Computed values

| Formula | Symmetry | System | lab value | Method | Remark | ω$_{max}$(Γ) [cm⁻¹] |
|---|---|---|---|---|---|---|
| geikielite (magnesium metatitanate) | - | external pressure of 7.5 GPa | MgTiO3 (R-3) at ambient pressure: highest zone-centre phonon = 714 cm⁻¹ (powder, 293 K, Raman spectroscopy) | PET-OMAD-S (machine-learned potential) | without LO-TO splitting | 726 |
| Li2O | Fm-3m | at 4 GPa | Li2O (antifluorite, Fm-3m) at ambient pressure: highest zone-centre phonon = 520 cm⁻¹ (powder, Raman spectroscopy) | DFT (PBEsol) | without LO-TO splitting | 563 |
| AuCuIn | F-43m | - | - | PET-MAD-S 1.6 (machine-learned potential) | without LO-TO splitting | 150 |
| white tin (tin) | - | external pressure of 1.5 GPa | Sn (β-Sn, I41/amd): highest zone-centre phonon = 126.6 cm⁻¹ (Γ5 mode, zero-pressure value of fit to pressure data, Raman spectroscopy) | PET-MAD-S 1.6 (machine-learned potential) | without LO-TO splitting | 124 |
| SrMoSe4 | I41/a | - | - | DFT (PBEsol) | without LO-TO splitting | 349 |
| TaNbC | P3m1 | - | - | MACE-MPA-0 (machine-learned potential) | without LO-TO splitting | 560 |
| zinc-blende BeS | F-43m | - | - | DFT (PBEsol) | without LO-TO splitting | 576 |
| TiNiSb | F-43m | - | - | DFT (PBEsol) | without LO-TO splitting | 227 |
| ZrNbSi$_{2}$ | R-3m | - | - | DFT (PBEsol) | without LO-TO splitting | 384 |
| LiISe$_{3}$ | P6$_{3}$ | - | - | SevenNet-0 (machine-learned potential) | without LO-TO splitting | 486 |
| GeSi$_{3}$ | P-4m2 | sheared by +3% between the [110] and [001] axes | Si0.75Ge0.25 (diamond-type random alloy, Fd-3m): highest zone-centre phonon = 502 cm⁻¹ (film, 300 K, Raman scattering) | DFT (PBEsol) | without LO-TO splitting | 486 |
| WVN$_{2}$ | P-6m2 | - | - | r2SCAN meta-GGA | without LO-TO splitting | 632 |
| InGa2P2As | P3m1 | - | - | GFN1-xTB (tight binding) | without LO-TO splitting | 357 |
| AlGaP$_{2}$ | P-4m2 | - | - | PET-OMAD-S (machine-learned potential) | without LO-TO splitting | 426 |
| YGa$_{2}$ | P6/mmm | under biaxial strain of -1.5% in the (11-20) plane | - | DFT (PBEsol) | without LO-TO splitting | 284 |
| NbMoN2 | P63/mmc | - | - | DFT (PBEsol) | without LO-TO splitting | 624 |
| ScPd$_{2}$Ga | Fm-3m | - | - | DFT (PBEsol) | without LO-TO splitting | 238 |
| L12 Pt$_{3}$In | - | - | - | DFT (PBEsol) | without LO-TO splitting | 187 |
| GaN (gallium(III) nitride) | - | - | highest zone-centre phonon = 692 cm⁻¹ (300 K, inelastic x-ray scattering) | DFT (PBEsol) | without LO-TO splitting | 680 |
| CsBr$_{2}$F | P4/mmm | under biaxial strain of +3% in the (001) plane | - | DFT (PBEsol) | without LO-TO splitting | 273 |
| β-silicon carbide | - | external pressure of 10 GPa | SiC (3C (zinc blende), F-43m) at ambient pressure: highest zone-centre phonon = 797.5 cm⁻¹ (292 K, FTIR reflectance) | DFT (PBE) | without LO-TO splitting | 830 |
| ZrSiC$_{2}$ | P3m1 | - | - | DFT (PBEsol) | without LO-TO splitting | 766 |
| LiMgAgSn | F-43m | - | - | PET-OMAD-S (machine-learned potential) | without LO-TO splitting | 298 |
| rocksalt niobium monocarbide | - | (111) in-plane biaxial strain of +1.6%, no out-of-plane cell relaxation | unstrained NbC (Fm-3m): zone-centre TO phonon = 17 THz (zone-centre optical mode, TO and LO not distinguished) | PET-OMat-S (machine-learned potential) | without LO-TO splitting | 453 |